PbSiC2 in P3m1, trigonal (with the lattice vectors of SnSiC2) was studied in r²SCAN, where its theoretical min. direct gap equals 1.319 eV.
CdF2 in P42/mnm, tetragonal (at a pressure of 2.5 GPa) was studied in GLLB-SC, where its theoretical min. direct gap equals 5.779 eV. In experiments on CdF2 (Fm-3m) at ambient pressure, the smallest direct gap is 8.4 eV.
MnPSe3 in C2/m was studied in r2SCAN0, where its theoretical min. direct gap equals 3.035 eV and its maximum site-projected spin moment equals 4.508 μ_B. When MnPSe3 (R-3) is measured, the optical gap is 2.27 eV (at an unstated temperature, by optical absorption) and the ordered moment is 4.67 μB (for Mn, give or take 0.15, at 15 K, by neutron total scattering, on a powder).
Cs2AgSbCl6 double perovskite in Fm-3m, cubic ((001) in-plane biaxial strain of +3%, no out-of-plane cell relaxation) was studied in r²SCAN, where its theoretical min. direct gap equals 2.652 eV.
Within PBE, ZnSnO3 in R32, rhombohedral (at a pressure of 5 GPa) is found to have a theoretical min. direct gap of 1.101 eV. In experiments on ZnSnO3 (R-3) at ambient pressure, the band gap is 3.7 eV (powder, optical absorption).
Within PBE, ZrSiO4 in P-4m2, tetragonal is found to have a theoretical min. direct gap of 2.356 eV.
cubic CaHfO3 (at a pressure of 2 GPa) was studied in GW (G₀W₀@LDA), where its theoretical min. direct gap equals 5.746 eV.
ferroelectric LiNbO3 in R3c (-0.75% biaxial strain in the (0001) plane) was studied in HSE06, where its theoretical min. direct gap equals 4.949 eV. Experiment gives unstrained LiNbO3 (R3c) a smallest direct gap of 4.3 eV (single crystal, 298 K, direct transition).